F12 Mn1 Sn1 Tl4 [No. 166]; r²SCAN; net magnetization: 0.17 μB/atom
Fe1 Ga1 Mn6 N2 [No. 225]; r²SCAN; net magnetization: 2.26 μB/atom
Br1 Er1 S1 [No. 59]; HSE06+D3(BJ); net magnetization: 1.00 μB/atom
manganese monoboride [No. 63], (001)-plane biaxial strain: +2%; r²SCAN; net magnetization: 1.11 μB/atom [measured: unstrained MnB (Cmcm): saturation moment per atom = 0.77 μB (10 K, vibrating-sample magnetometry)]
Co1 Pd3 [No. 139]; GGA-PBEsol; net magnetization: 0.73 μB/atom [measured: Co1 Pd3 (phase not stated): saturation moment per atom = 0.85 μB (extrapolated to 0 K and infinite field, magnetic induction)]
Cs2 F5 Mn1 [No. 123], +1.5% (001) biaxial strain, out-of-plane dimension fixed; HSE (remark: not the ground state); net magnetization: 0.50 μB/atom
Co4 Ge2 Ni1 [No. 166], +1.5% (0001) biaxial strain, out-of-plane dimension fixed; HISS; net magnetization: 1.08 μB/atom
plutonium hexaboride [No. 123]; HSE; net magnetization: 0.00 μB/atom